| Compound | Space group | Case | Functional | Remark | Result | lab value |
|---|---|---|---|---|---|---|
| tetragonal perovskite BaO3Ti | - | -2.4% biaxial strain in the (110) plane | LDA | - | mean electronic relative permittivity 6.339; long-wavelength refractive index (mean over directions) 2.518 | unstrained BaO3Ti (P4mm): electronic permittivity = 5.8 (square of refractive index), refractive index = 2.4 (average) |
| BP | P63/mmc | - | GFN1-xTB (tight binding) | - | volume 17.0 Å³/atom | BP (F-43m): volume = 11.77 Å³/atom (diffraction) |
| rhombohedral AuScTe2 | R-3m, rhombohedral | - | PET-OMat-S (machine-learned potential) | - | volume 33.4 Å³/atom | - |
| monoclinic Ag2CdGeSeTe3 | Cm, monoclinic | - | optB88-vdW | - | volume 31.4 Å³/atom | - |
| NiCu4Sn | F-43m | - | PET-OMat-S (machine-learned potential) | - | shear modulus (Hill average) 31.98 GPa; Young's modulus (Hill average) 88.48 GPa; elastic constant C11 160.6 GPa; elastic constant C12 108.9 GPa; elastic constant C44 36.86 GPa; Poisson's ratio (Hill average) 0.383 | - |
| Ba2LaAsO6 | Fm-3m | - | MS2 | - | calculated band gap 4.31 eV | - |
| NbW2Pt3 | P4/mmm | - | PET-OMat-S (machine-learned potential) | - | elastic constant C44 156.5 GPa; Poisson's ratio (Hill average) 0.282; longitudinal speed of sound in a polycrystal 4.838 km/s; transverse speed of sound in a polycrystal 2.666 km/s; elastic Debye temperature 351.8 K | - |
| Hg3Zn5S5Se3 | P3m1 | -1.2% biaxial strain in the (0001) plane | Stillinger-Weber (force field) | - | volume 22.4 Å³/atom | - |
| monoclinic AlAs6BGa2Y2 | C2, monoclinic | - | r²SCAN | doubtful: the cell and its end members may not have kept one structure | energy of mixing from YGaAlAs3 and YGaBAs3 in the C2221 structure -3.162 meV/atom | - |
| tetragonal Hf3Rh2Ti | P4mm, tetragonal | - | PET-OMAD-S (machine-learned potential) | - | elastic constant C44 72.45 GPa; Poisson's ratio (Hill average) 0.328; longitudinal speed of sound in a polycrystal 4.187 km/s; transverse speed of sound in a polycrystal 2.120 km/s; elastic Debye temperature 273.2 K | - |
| orthorhombic AgGaScSn | Pmmm, orthorhombic | - | PET-OMat-S (machine-learned potential) | - | bulk modulus 70 GPa | - |
| orthorhombic CaFH3K2 | Immm, orthorhombic | +0.5% biaxial strain in the (001) plane | GGA-PBEsol | - | lowest optical phonon at the zone centre (negative if imaginary) 65.16 cm⁻¹ | - |
| cubic Ag7Ir | Fm-3m, cubic | +1.5% biaxial strain in the (001) plane | GGA-PBEsol | - | volume 16.3 Å³/atom | - |
| Cs2ThPbS4 | P2/m | - | MS0 | - | electron effective mass 0.73 m_e | - |
| rhombohedral GaInN4Sc2 | R-3m, rhombohedral | - | GGA-PBEsol | - | hole mass (harmonic mean over directions) 0.611 m_e; shear modulus (Hill average) 99.61 GPa; Young's modulus (Hill average) 257.4 GPa; elastic constant C11 388.8 GPa; elastic constant C12 137.9 GPa | - |
| tetragonal AuCu5Sn2 | I4/mmm, tetragonal | on the lattice of AuCu5Ga2 | HSE | - | density of states within about 0.2 eV of the Fermi level 0.211 states/eV per atom | - |
| orthorhombic AsGa2N | Pmc21, orthorhombic | - | GAM | - | volume 17.8 Å³/atom | - |
| orthorhombic CaS2 | Cmcm, orthorhombic | - | r²SCAN+D3(BJ) | - | electron effective mass 0.38 m_e | - |
| tetragonal InZnZr2 | P4/mmm, tetragonal | - | PET-OMAD-S (machine-learned potential) | without LO-TO splitting | highest zone-center phonon 206 cm-1 | - |
| BaAg4La | F-43m | - | PET-OMat-S (machine-learned potential) | without LO-TO splitting | highest zone-center phonon 131 cm-1 | - |
| Ag10InSn | C2/m | -3% biaxial strain in the (001) plane | LDA | doubtful | density of states within about 0.4 eV of the Fermi level 0.309 states/eV per atom | - |
| Hg4BeSe2Te3 | Imm2 | - | HSE | - | calculated smallest direct gap 0.188 eV | - |
| cubic LiNbRhTl | F-43m, cubic | - | HSE | - | calculated band gap 1.33 eV | - |
| monoclinic Cl2I4Rb2Sn | C2/m, monoclinic | - | r²SCAN | without LO-TO splitting | highest zone-center phonon 272 cm-1 | - |
| Hf2MoSiC4 | P3m1 | +2.25% uniaxial strain along [1-100], other dimensions held | r²SCAN | - | lowest optical phonon at the zone centre (negative if imaginary) 39.04 cm⁻¹ | - |
| orthorhombic AlIn3PSb3 | Amm2, orthorhombic | - | PET-MAD-S 1.6 (machine-learned potential) | - | volume 31.1 Å³/atom | - |
| monoclinic GeMgO8P2 | C2/m, monoclinic | +2% uniaxial strain along [001] | r²SCAN | - | lowest optical phonon at the zone centre (negative if imaginary) 136.5 cm⁻¹; mean electronic relative permittivity 2.884; long-wavelength refractive index (mean over directions) 1.698 | - |
| WRuSiGe3 | Amm2 | - | r²SCAN | - | formation energy 0.08 eV/atom | - |
| Ga3AlP2Sb2 | Pmm2 | - | LDA | - | lowest optical phonon at the zone centre (negative if imaginary) 47.41 cm⁻¹ | - |
| monoclinic CdPb3Te4 | C2/m, monoclinic | - | PET-OMAD-S (machine-learned potential) | - | lowest optical phonon at the zone centre (negative if imaginary) 41.65 cm⁻¹ | - |
| rhombohedral Cu2InMg4 | R-3m, rhombohedral | - | PET-MAD-S 1.6 (machine-learned potential) | - | formation energy -0.04 eV/atom | - |
| LaAg3Al2 | P6/mmm | - | GAM | - | calculated band gap 0.00 eV | - |